Calculated properties

PtZnSi (#129) by r²SCAN -> product of resistivity and electron mean free path along the c direction 13.40 10⁻¹⁶ Ω m²
EuAg2Zn2 (#139), in the CaAg2Zn2 lattice by HSE -> net magnetic moment μ 1.51 μ_B/atom
SrCaZnAs2 (#36), +1.6% (100) biaxial strain by HSE -> maximum first-shell As–neighbour separation r_max 3.222 Å, lattice strain Δd/d_0 of the (100) planes -0.806 %
ZnAl2S4 (R-3m) by rVV10 -> atomic volume 20.6 A^3/atom [expt.: ZnAl2S4 (Fd-3m): volume = 17.88 Å³/atom (diffraction)]
ordered In0.2Al0.8Sb0.4P0.6 (#8) by GGA-PBEsol -> longitudinal sound speed in the polycrystalline material 5.490 km/s, isotropic aggregate V_S 3.049 km/s, θ_D from elastic constants 348.2 K
ordered Hf0.8Zr0.2S1.8Te0.2 (#156) by optB88-vdW -> formation enthalpy -1.76 eV atom⁻¹
ordered Mg0.75Zn0.25O (#187), at 6 GPa by rigid-ion Morse (force field) -> atomic volume 10.7 A^3/atom
Sr2AuBi (#225) by PET-OMAD-S (machine-learned potential) -> bulk modulus B 39 GPa